{"compound": "ReSTe", "space_group": "F4̄3m", "system": "biaxial ε∥ = +1%, (111) plane", "method": "mBJ", "calculated direct band gap [eV]": 0.694}
{"compound": "Ag2PdO2", "space_group": "Immm", "system": "+2% biaxial strain in the (010) plane, other dimensions held", "method": "HSE06", "calculated direct band gap [eV]": 2.237}
{"compound": "CSe2", "space_group": "Pnma", "method": "evGW0@r2SCAN", "calculated direct band gap [eV]": 4.326}
{"compound": "Bi₂Ga₂Te₃S₃", "space_group": "Pm", "system": "in the Bi₂In₂Te₃S₃ lattice", "method": "HSE06+D3", "calculated direct band gap [eV]": 0.853}
{"compound": "chalcopyrite zinc germanium diarsenide", "method": "HSE06", "calculated direct band gap [eV]": 1.026, "observed": "band gap 1.15 eV"}
{"compound": "Zn₂SnSiO₆", "space_group": "R3", "method": "HISS", "calculated direct band gap [eV]": 5.481, "mh* (harmonic average over directions) [m_0]": 2.619, "arithmetic mean of the Voigt and Reuss shear moduli [GPa]": 121.4, "VRH-averaged elastic modulus E [GPa]": 314.1, "single-crystal elastic constant C11 [GPa]": 467.4, "single-crystal elastic constant C12 [GPa]": 195.7}
{"compound": "Ca₅MgTe₅S", "space_group": "Cm", "method": "PBEsol", "calculated direct band gap [eV]": 1.992}
{"compound": "TlOBr", "space_group": "Pmmn", "method": "evGW@r2SCAN", "calculated direct band gap [eV]": 2.055}
{"compound": "La₂AgAuO₄", "space_group": "P1̄", "method": "DD-r2SCANH", "calculated direct band gap [eV]": 3.368}
{"compound": "C₆H₂B₂Cl₂S₄", "space_group": "P1̄", "system": "2 GPa", "method": "GW (G0W0@r2SCAN)", "calculated direct band gap [eV]": 4.600}
{"compound": "La₄PtO₈", "space_group": "Cmmm", "system": "in the La₄NiO₈ lattice", "method": "r2SCAN+rVV10", "calculated direct band gap [eV]": 2.300}
{"compound": "trirutile-type MgBi₂O₆", "method": "r2SCANh", "calculated direct band gap [eV]": 0.805, "median optical transition energy E_med [eV]": 6.198, "observed": "band gap 1.61 eV (trirutile)"}
{"compound": "BaPbCl₄", "space_group": "P4/mmm", "method": "QSGW", "calculated direct band gap [eV]": 6.485}
{"compound": "Sb₂AsS₂", "space_group": "C2/m", "system": "biaxially strained by +2.25% in the (001) plane, cell otherwise fixed", "method": "HSEsol", "calculated direct band gap [eV]": 0.765}
{"compound": "Rb2NaBi", "space_group": "P63/mmc", "system": "on the lattice of K2NaBi", "method": "HSE06", "calculated direct band gap [eV]": 0.512, "arithmetic mean of the Voigt and Reuss shear moduli [GPa]": 9.49, "VRH-averaged elastic modulus E [GPa]": 24.25, "single-crystal elastic constant C11 [GPa]": 32.43, "single-crystal elastic constant C12 [GPa]": 11.88, "single-crystal elastic constant C13 [GPa]": 9.74}
{"compound": "beta-gallium(III) nitride", "system": "uniaxial strain ∥ [110]: -0.8%", "method": "GW (G0W0@PBEsol)", "calculated direct band gap [eV]": 2.899, "observed": "unstrained GaN (zincblende, F-43m): band gap 3.23 eV (direct, modulated photoreflectance)"}
{"compound": "Ba₂ZnO₃", "space_group": "Immm", "system": "uniaxial strain ∥ [100]: +2%", "method": "HSE06", "calculated direct band gap [eV]": 2.107, "mh* (harmonic average over directions) [m_0]": 1.500, "strain energy Es [meV/atom]": 1.960, "uniaxial stress (tension positive) [GPa]": 1.906}
{"compound": "MgCdZnHgS₄", "space_group": "Pmm2", "system": "in the MgCdZnHgSe₄ lattice", "method": "PBEsol+D3(BJ)", "calculated direct band gap [eV]": 0.976}
{"compound": "In₂Al₅P₇", "space_group": "R3m", "method": "r2SCAN", "calculated direct band gap [eV]": 2.350}
{"compound": "SrCaMgPAs", "space_group": "Cmc2₁", "system": "biaxially strained by +3.6% in the (100) plane, cell otherwise fixed", "method": "DD-PBE0", "calculated direct band gap [eV]": 1.806}
{"compound": "PbAt₂", "space_group": "R3̄m", "method": "LDA", "calculated direct band gap [eV]": 1.270}
{"compound": "NaMgSbI₆", "space_group": "P312", "method": "DD-r2SCANH", "calculated direct band gap [eV]": 3.469}
{"compound": "rutile magnesium difluoride", "space_group": "P4₂/mnm", "method": "DD-r2SCANH", "calculated direct band gap [eV]": 13.67, "observed": "optical gap 11.8 eV (single crystal, approximate one-photon absorption edge)"}
{"compound": "magnesium dicarbide", "space_group": "P4₂/mnm", "system": "biaxial ε∥ = +1.6%, (001) plane", "method": "PBEsol", "calculated direct band gap [eV]": 2.798}